With PBEsol, we obtain for Ni7Si (Fm-3m) a net magnetic moment of 0.30 μB per atom.
Calculations on TlSbSi2Se6 (P-1) with r²SCAN+rVV10 yield a volume of 30.1 Å³ per atom.
With r²SCAN+rVV10, we obtain for Sr8ON4 (311) (F-43m) (remark: may be polar) a surface energy of 0.67 J/m².
Calculations on Hg3Ti5B4CN (P3m1) with r²SCAN yield a net magnetic moment of 0.00 μB per atom.
Calculations on ScSbO4 (I41md) with r²SCAN yield a volume of 11.8 Å³ per atom.
Calculations on CrMo3Si8 (P4/mmm) with r²SCAN yield a density of 6.02 g/cm³, an energy above competing phases of 22 meV/atom, a cohesive energy of 5.21 eV/atom and a states at Fermi level of 0.07 per eV per atom.
With r²SCAN, we obtain for Nb2Ba2O5N (Pmma) a volume of 13.8 Å³ per atom.
Calculations on VNi12AuZn2 (I4/mmm) with r²SCAN yield a bulk modulus of 202 GPa.
Calculations on MoIr2 (Pnma) with r²SCAN yield a shear modulus of 200 GPa and a Young's modulus of 503 GPa.
With r²SCAN, we obtain for SnAlFe6 (P4/mmm) a shear modulus of 39 GPa and a Young's modulus of 107 GPa.
Calculations on PdSbO4 (310) (I41md) with r²SCAN yield a surface energy of 1.07 J/m².
Calculations on Sc4LaAs5 (I4/m) with r²SCAN yield a density of 5.12 g/cm³, a cohesive energy of 5.00 eV/atom and a states at Fermi level of 0.098 per eV per atom.
Calculations on nickel orthovanadate (R-3m) with r²SCAN+U yield a largest atomic moment of 1.69 μB, a magnetisation of 0.00 T and a lead of parallel spins over the best other order of -2 meV per magnetic atom. In experiments on Ni3V2O8 (Cmce), the ordered moment is 2.4 μB (single crystal, for Ni, 0.1 K, single-crystal neutron diffraction).
With r²SCAN, we obtain for a neutral O-site vacancy in Ti15PtO32 (P-4m2) a change of the net moment by a vacancy of 0.00 μB.
Calculations on RhZnCuO3 (R3m) with HSE06 yield a calculated band gap of 2.74 eV.
With HSE06, we obtain for InN (F-43m) a calculated least direct gap of 0.50 eV, a calculated band gap with spin-orbit coupling of 0.50 eV, a density of 6.91 g/cm³ and an energy above competing phases of 90 meV/atom. In the lab, it shows a band gap of 0.61 eV (zincblende, direct) and a density of 6.97 g/cm³ (cubic, X-ray).
Calculations on RhPd2SbTe2 (Pnma) with PBEsol yield a volume of 20.4 Å³ per atom.
With r²SCAN+rVV10, we obtain for HfCs2S3 (Cmcm) a net magnetic moment of 0.00 μB per atom.
With RPBE, we obtain for InNi2Sc2 (112) (Immm) (remark: on (112), next to Ni and Sc) a barrier to splitting adsorbed N2 in RPBE of 0.68 eV, a barrier to splitting gaseous N2 in RPBE of 0.39 eV, an energy of N2's fragments side by side in RPBE of -1.71 eV and a transition-state energy for splitting N2 in RPBE of 0.39 eV.
Calculations on CsBiO5S (P-1) with r²SCAN yield a formation energy of -1.66 eV per atom.
Calculations on a neutral O-site vacancy in MgPtB2O6 (R-3) with r²SCAN yield a change of the net moment by a vacancy of 0.00 μB.
With a learned potential, on slabs that it relaxed and DFT didn't, we obtain for AlB2-type NbB2 (P6/mmm) a mean surface energy of the equilibrium shape, from slabs that a learned potential relaxed and DFT didn't of 2.36 J/m², a share of the equilibrium shape on its main form of face, from slabs that a learned potential relaxed and DFT didn't of 97 %, a flatness of the equilibrium shape, from slabs that a learned potential relaxed and DFT didn't of 1.04, an elongation of the equilibrium shape, from slabs that a learned potential relaxed and DFT didn't of 1 and a sphericity of the equilibrium shape, from slabs that a learned potential relaxed and DFT didn't of 0.89.
With r²SCAN, we obtain for In2SeS2 (I41/amd) a density of 5.02 g/cm³, an energy above competing phases of -4 meV/atom and a cohesive energy of 3.39 eV/atom.
Calculations on La2SrO3S (R3m) with r²SCAN yield an electronic permittivity by r2SCAN of 4.48.